## MgSnN2 (P3m1, No. 156)
r2SCAN+D3(BJ) results
remark: without LO-TO splitting
highest zone-center phonon frequency: 673 cm⁻¹

## AlSb (P4/nmm)
LDA results
remark: doubtful
density of states within about 0.2 eV of the Fermi level: 0.552 states/eV per atom
mean Fermi velocity: 8.281 10⁵ m/s

## Cd4S2SeTe (P3m1, No. 156)
Stillinger-Weber (force field) results
remark: without LO-TO splitting
highest zone-center phonon frequency: 362 cm⁻¹

## CaMgAsI (Pmm2), +3% biaxial strain in the (001) plane, other dimensions held
AM05 results
energy relative to the unstrained cell: 10.45 meV/atom
mean in-plane stress, positive in tension: 1.485 GPa

## CsKHfF6 (P3m1, No. 156)
HSE06@PBE results
theoretical smallest direct gap: 9.550 eV

## Pb4SSe2Te (Pmm2, No. 25)
GGA-PBEsol results
lattice constant a: 4.345 Å
lattice constant b: 12.27 Å
lattice constant c: 4.369 Å
density: 8.174 g/cm³
mean distance to the nearest neighbour: 2.977 Å
shortest distance from Pb to its first shell of neighbours: 2.895 Å

## TaSn (P63/mmc, No. 194)
MACE-MPA-0 (machine-learned potential) results
remark: without LO-TO splitting
highest zone-center phonon frequency: 184 cm⁻¹

## CuGaS2 (P3m1, No. 156)
GGA-PBEsol results
volume: 18.8 Å³ per atom
expt.: CuGaS2 (I-42d): volume = 18.75 Å³/atom (diffraction)

## TiReS2Se2 (P-6m2), -1.5% biaxial strain in the (0001) plane
PBE+D3(BJ) results
volume: 18.1 Å³ per atom

## SbAlP2 (R3m, No. 160)
GGA-PBE results
theoretical band gap: 0.00 eV

## W2Ti2S3Se5 (P3m1)
GFN1-xTB (tight binding) results
density of states within about 0.4 eV of the Fermi level: 0.561 states/eV per atom

## In2GaAl2P5 (R3m, No. 160), +3.6% uniaxial strain along [1-100]
GGA-PBEsol results
volume: 22.7 Å³ per atom

## VSnSe4, atomically thin sheet, -1.6% biaxial strain in its plane
GGA-PBEsol results
energy relative to the unstrained cell: 3.135 meV/atom
mean in-plane stress, positive in tension: -1.162 N/m

## orthorhombic GdScO3
GGA-PBEsol results
net magnetic moment: 1.40 μB per atom

## Fe3CoB2 (Fmm2, No. 42), -0.8% biaxial strain in the (010) plane
LDA results
longest distance from B to its first shell of neighbours: 2.104 Å
strain normal to the (010) plane: 0.598 %

## vacancy-ordered double perovskite Cs2TeCl6 (Fm-3m)
r2SCANh results
theoretical band gap: 3.43 eV
expt.: optical gap = 3.15 eV (powder, 300 K, UV-vis absorption)

## SrNb2C2 (P2/m), -3% biaxial strain in the (001) plane
PET-OMat-S (machine-learned potential) results
energy relative to the unstrained cell: 20.96 meV/atom
mean in-plane stress, positive in tension: -6.643 GPa

## Fe2SbCl, atomically thin sheet
GGA-PBE results
net magnetic moment: 1.32 μB per atom

## zinc blende GaSb (F-43m, No. 216)
GGA-PBEsol results
remark: without LO-TO splitting
highest zone-center phonon frequency: 220 cm⁻¹
expt.: highest zone-centre phonon = 225.6 cm⁻¹ (zinc blende, Raman scattering)

## tetragonal PbTiO3 (P4mm), +2% biaxial strain in the (110) plane
GGA-PBEsol results
energy relative to the unstrained cell: 5.355 meV/atom
mean in-plane stress, positive in tension: 3.624 GPa

## ordered Mg0.375Cd0.625Te (Pm, No. 6)
GGA-PBE results
hole mass (harmonic mean over directions): 0.246 m_e
energy relative to the Amm2 order with 54% unlike pairs: -0.174 meV/atom

## alpha-Al2O3
HSE06@PBE results
theoretical band gap: 7.63 eV
expt.: band gap = 8.8 eV (α, direct)

## Dy2Fe3B6 (Cmmm, No. 65)
GGA-PBE results
remark: 4f levels left out
theoretical gap between filled and empty bands at the mesh's k-points, which can be wider than the band gap (0 if under 0.1 eV): 0.00 eV

## CdI2-type HfSe2, +3% biaxial strain in the (0001) plane, other dimensions held
PBE+D3(BJ) results
theoretical smallest direct gap: 1.230 eV
expt.: unstrained HfSe2 (1T, P-3m1): smallest direct gap = 2.02 eV (reflectivity)

## SnPtS4, atomically thin sheet, +2% biaxial strain in its plane
HSE06@PBE results
theoretical smallest direct gap: 2.530 eV

## SnGe3Se2Te2 (Pm, No. 6)
rVV10 results
remark: without LO-TO splitting
highest zone-center phonon frequency: 189 cm⁻¹

## zinc-blende AlP (F-43m)
GW (G0W0@LDA) results
theoretical band gap: 2.43 eV
expt.: band gap = 2.42 eV (cubic)

## Al2PAs (P3m1)
GGA-PBEsol results
hole mass (harmonic mean over directions): 0.330 m_e

## KNa2BN2 (I4/mmm)
PET-OMAD-S (machine-learned potential) results
volume: 15.2 Å³ per atom

## Al4P2AsSb (Cm, No. 8)
MACE-MPA-0 (machine-learned potential) results
remark: without LO-TO splitting
highest zone-center phonon frequency: 402 cm⁻¹

## Fe4CoPt5 (P4/mmm, No. 123), -0.75% uniaxial strain along [100]
GGA-PBEsol results
lattice constant c: 18.69 Å
density: 15.72 g/cm³
mean distance to the nearest neighbour: 2.648 Å
shortest distance from Pt to its first shell of neighbours: 2.631 Å
longest distance from Pt to its first shell of neighbours: 2.676 Å
mean transverse strain: 0.187 %

## LuGaO3 (C2/m, No. 12)
r²SCAN results
mean electron effective mass: 0.36 electron masses